DFT results

formula & symmetry & case & method & remark & result & experiment \\
\hline
rhombohedral Sb$_{2}$Te$_{3}$ & - & - & B3LYP & - & theoretical lowest direct band-gap energy E$_{dir}$ 0.740 eV & - \\
Ag$_{5}$NiSn$_{2}$ & Pm, No. 6 & - & PET-OMat-S (machine-learned potential) & - & bulk modulus 75 GPa & - \\
PdFePt$_{2}$Ni$_{4}$ & Pmmm, No. 47 & - & r2SCAN meta-GGA & doubtful & mean atomic volume 13 Å^3/atom & - \\
Cd$_{4}$HgS$_{5}$ & I$\bar{4}$, No. 82 & - & DFT (PBE) & - & mean atomic volume 27 Å^3/atom & - \\
SiGe & Pmc21 & - & DFT-LDA & - & mean atomic volume 21 Å^3/atom & - \\
Al$_{3}$PAsSb & Imm2, No. 44 & - & WC & - & mean atomic volume 24 Å^3/atom & - \\
MnFeNi$_{2}$ & Pmmm, No. 47 & +0.75% biaxial strain in the (010) plane & DFT (PBEsol) & - & mean atomic volume 11 Å^3/atom & - \\
Mn$_{2}$Co$_{4}$GaPb & R$\bar{3}$m, No. 166 & - & MACE-MPA-0 (machine-learned potential) & - & mean atomic volume 13 Å^3/atom & - \\
InB$_{4}$Sb$_{5}$ & Cm, No. 8 & - & DFT (PBEsol) & - & D$_{calc}$ 6.264 g/cc; mean distance to the closest neighbouring atom 2.321 Å; unit cell dimension a 12.81 Å; lattice parameter b 3.774 Å; unit-cell parameter c 9.576 Å; β (conventional cell) 118.6 deg & - \\
B1 SiC & - & - & DFT (PBE) & - & density of states N(E) averaged over approximately E$_{F}$ ± 0.2 eV 0.151 states/eV per atom; average Fermi velocity 4.962 10⁵ m/s; total-energy difference E − E_R3m 737.4 meV atom⁻¹ & - \\
hcp Ag & - & -3.6% biaxial strain in the (0001) plane & DFT (PBE) & - & unit cell dimension a 2.825 Å; unit-cell parameter c 4.942 Å; D$_{calc}$ 10.49 g/cc; mean distance to the closest neighbouring atom 2.825 Å; minimum first-shell distance around Ag 2.825 Å; maximum first-shell bond length around silver 2.961 Å & unstrained Ag (Fm-3m): density = 10490 kg/m³, or 10.49 g/cm³ (>99% pure); unstrained Ag (P63/mmc): a = 2.93, c = 4.79 Å (diffraction) \\
W$_{4}$SeS$_{7}$ & Cm, No. 8 & - & r2SCAN+rVV10 & doubtful & electron band mass 0.54 m_e & - \\
Na$_{2}$BiNbO$_{6}$ & R3, No. 146 & - & HSE06@PBE & - & theoretical E$_{g}$ 2.7 eV & - \\
LaTaO$_{4}$ & P$\bar{4}$m2, No. 115 & on the lattice of YTaO4 & r2SCAN meta-GGA & - & theoretical E$_{g}$ 2.1 eV & - \\
anatase TiO$_{2}$ & - & -3% biaxial strain in the (110) plane, other dimensions held & r2SCAN+rVV10 & - & E(ε) − E(0) 29.80 meV atom⁻¹; mean in-plane stress (negative in compression) -14.10 GPa & - \\
PdZn & Pm-3m & on the lattice of AuZn & DFT (PBEsol) & - & mean distance to the closest neighbouring atom 2.705 Å; ⟨d$_{NN}$⟩ (Pd site, 8-fold coordination) 2.705 Å & - \\